Benchmark for KGaH4 (Pnma)

Volume
- calculated, r2SCAN meta-GGA: 14.81 Å³/atom
- lab: 15.26 Å³/atom (diffraction)